DFT-PBEsol predicts that RbSnBr2I in P4/mmm (remark: doubtful: the gap is so narrow that the bands may be inverted) has a hole effective mass m<sub>h</sub>* harmonically averaged over directions of 0.046 m_0. GW (G0W0@PBE) predicts that ordered Sc<sub>0.75</sub>In<sub>0.25</sub>N in P4/mmm has a calculated VBM–CBM gap of 1.21 eV. DFT (LDA) predicts that moschelite (mercurous iodide) has a volume per atom of 31.9 A^3/atom. Measurements on HgI (I4/mmm) find a volume of 34.92 Å³/atom (150 K, diffraction). DFT-PBEsol gives AlCu<sub>3</sub>Pd<sub>3</sub>Fe in P-4m2 (+0.8% isotropic strain within the (001) plane) a net spin moment of 0.45 μB/atom. DFT-r2SCAN gives SnSiGeO<sub>6</sub> in P1 (-3% isotropic strain within the (001) plane) a volume per atom of 13.7 A^3/atom. PBE+D3(BJ) predicts that NbBiC<sub>2</sub> in P3m1 has a mass density of 7.825 g cm⁻³, a mean nearest-neighbor separation of 2.170 Å, a unit-cell parameter a of 3.587 Å, a cell length c of 18.62 Å and a Nb-site bond distance averaged over the first neighbor shell of 2.114 Å. MACE-MPA-0 (machine-learned potential) gives Cu<sub>3</sub>InO<sub>2</sub> in Pmma a volume per atom of 15.5 A^3/atom. DFT-PBEsol gives ordered Mg<sub>0.5</sub>Hg<sub>0.5</sub>Se in R3m a lowest Γ-point phonon frequency excluding acoustic modes (imaginary reported as negative) of 31.21 cm^-1. DFT-HSE06 predicts that H<sub>4</sub>MgO<sub>2</sub>BrCl in Cm has a calculated VBM–CBM gap of 5.70 eV. DFT (LDA) gives WCu<sub>4</sub>O<sub>4</sub> in I4/mmm (remark: doubtful: the gap is so narrow that the bands may be inverted) a hole effective mass m<sub>h</sub>* harmonically averaged over directions of 0.166 m_0. DFT-PBEsol predicts that K2TaNbO6 in P4/mmm (+1.8% shear strain between [001] and [100]) has a mean nearest-neighbor separation of 2.152 Å, a distance from oxygen to the closest atom in its first coordination shell of 1.992 Å and a longest O–neighbour distance in the first coordination sphere of 1.996 Å. DFT-r2SCAN predicts that a 2D sheet of ordered AlSe<sub>0.5</sub>S<sub>0.5</sub> (in the Ga<sub>2</sub>SeS lattice) (remark: without LO-TO splitting) has an ω<sub>max</sub>(Γ) of 477 cm^-1.